Simulation summary

## orthorhombic La₃In₂ (space group No. 71)
DFT-HSE06 results
atomic volume: 32.7 Å^3/atom

## cubic MgCd₃ (space group No. 221)
vdW-DF-cx results
atomic volume: 20.3 Å^3/atom
observed: MgCd3 (P63/mmc): volume 21.22 Å³/atom (diffraction)

## MgLu2O4 (space group Cmce)
DFT-PBEsol results
atomic volume: 11.8 Å^3/atom

## trigonal HgZn₅S₃Se₃ (space group No. 156)
DFT-r2SCAN results
atomic volume: 22.1 Å^3/atom